Computed values

TaTiS2Se2 (P3m1) / vdW-DF2 / density of states within about 0.2 eV of the Fermi level: 0.502 states/eV per atom
InGaPAs (P3m1) / DFT-PBEsol / volume: 24 Å³/atom
Ti3AlC2 (titanium aluminum carbide 312) (P63/mmc) / MACE-MPA-0 (machine-learned potential) / volume: 13 Å³/atom
Ag3As (silver arsenide) (Pmm2), (001)-plane biaxial strain: +1% / PET-MAD-S 1.6 (machine-learned potential) / energy relative to the unstrained cell: 1.249 meV/atom / mean in-plane stress, positive in tension: 1.099 GPa
Al1 As4 Ga1 Sc2 (P4/mmm) / DFT-PBE / formation energy: -0.7 eV/atom
Cu1 O2 Zn1 (P3m1) / SevenNet-0 (machine-learned potential) / elastic constant C44: 21.86 GPa / Poisson's ratio (Hill average): 0.413 / longitudinal speed of sound in a polycrystal: 5.264 km/s / transverse speed of sound in a polycrystal: 2.023 km/s / elastic Debye temperature: 297.9 K
Hg1 S2 Zn1 (P3m1) / DFT-PBE / electron effective mass: 0.07 m_e
Al1 As2 Ga2 P1 (Pm) / HSE06@PBE / calculated band gap: 1.8 eV
Nb1 Si4 Ti1 Zr2 (Pmm2) / PET-OMat-S (machine-learned potential) (remark: without LO-TO splitting) / highest zone-center phonon: 369 cm-1
Cd3 Y1 (Fm-3m) / rev-vdW-DF2 / volume: 23 Å³/atom [measured: volume 25.45 Å³/atom (diffraction)]
Hf1 O8 Ti1 W2 (Cmmm), uniaxial strain ε = -0.5% along [001] / DFT-PBEsol / density of states within about 0.4 eV of the Fermi level: 0.408 states/eV per atom / energy relative to the unstrained cell: 0.333 meV/atom / uniaxial stress, positive in tension: -1.669 GPa
Ba2SnZrO6 (P4/mmm) / DFT-PBEsol / density: 6.746 g/cm³ / lattice constant a: 5.854 Å / lattice constant c: 4.170 Å